At the r2SCAN level, ZnAuLaP2 (P3m1) shows a mean atomic volume of 20.8 A^3/atom. According to the study of doping limits (r2SCAN+rVV10, against HSE06's band edges), HgAg2GeTeSe3 (Cm) has an EC − EF at the n-type doping limit of -0.11 eV, a p-type pinning energy relative to the VBM of 0.15 eV and a lower of the n-type and p-type doping limits of -0.11 eV. At the r2SCAN+rVV10 level, YTe3 (Cmcm) shows a mean atomic volume of 30.1 A^3/atom. According to r2SCAN with independent particles and G0W0's gap, where absorption reaches 1 per μm, MgO (Fm-3m) (gap: G0W0, wavelength: 589, thickness: 500) has an optical absorption edge taken at α = 1 μm⁻¹ of 8.14 eV. According to HSE06, delafossite CuInO2 (R-3m) has a mean atomic volume of 13.7 A^3/atom. Experimentally, CuInO2 (R-3m) has a volume of 13.60 Å³/atom (diffraction). At the r2SCAN level, Hf4AlSi (I422) shows a bulk modulus K of 132 GPa. According to r2SCAN, Ga3Zn9Mo2 (P-3m1) has a bulk modulus K of 114 GPa. According to r2SCAN+rVV10, 1T'-TaTe2 (C2/m) has an exfoliation energy of 27.2 meV Å⁻² and an exfoliation energy without dispersion correction of 8.6 meV Å⁻². At the BEEF-vdW, on RPBE's structures level, Cu2TmGe2(103) surface (I4/mmm) shows a BEEF-vdW-computed energy of adsorption for OH of -0.74 eV, a BEEF-vdW chlorine adsorption energy E_ads of -1.37 eV and a chlorine adsorption energy minus OH adsorption energy calculated with the BEEF-vdW functional of -0.63 eV. At the r2SCAN level, GaPdZr4(100) surface (P4/mcc) shows a workfunction of 3.68 eV. At the r2SCAN level, ordered Cd0.5Zn0.5S (I-42d) shows a mean atomic volume of 22.3 A^3/atom. At the r2SCAN level, Ga12ZnSc4 (Im-3m) shows a crystal density of 6.11 g/cm^3, an E_coh of 3.45 eV atom⁻¹ and a D(EF) of 0.509 per eV per atom. According to r2SCAN, Fe4Zr3Ge4 (Immm) has a heat of formation of -0.48 eV atom⁻¹. At the HSE06 level, SnCa2O4 (Pbam) shows a formation energy of the most stable exchange antisite pair of 2.16 eV. According to r2SCAN, TiAcGe3(11-20) surface (P6_3/mmc) has a workfunction of 4.03 eV. At the RPBE against the same mixture relaxed again level, Pd7InSi2 (I4/mmm) (compare: mixture) shows a ΔE_RPBE vs. competing-phase mixture of 1 meV per atom.